First-principles data

formula; space group; case; functional; V/N [Å³/atom]; lab value
monoclinic CoTiVO4; Cm; -; GGA-PBEsol; 9.7; -
trigonal GaAl3AsSb3; P3m1; (10-10) biaxial strain, ε = -1%; r²SCAN; 27.5; -
hexagonal Na2NbVS4; P-6m2; -; DFT-LDA; 16.4; -
cubic Zr4AsP3; Pm-3m; -; r²SCAN; 19.0; -
tetragonal Co4LiIn3; P4/mmm; -; r²SCAN; 14.3; -
rhombohedral RhAgF6; R-3; -; GGA-PBEsol; 13.5; -
C2H6Hg; P21/c; at 2 GPa; r²SCAN+rVV10; 9.1; -
triclinic C10H6S2; P-1; pressurized to 3 GPa; r²SCAN+D3(BJ); 9.6; C10H6S2 (P-1) at ambient pressure: volume = 11.80 Å³/atom (298 K, diffraction)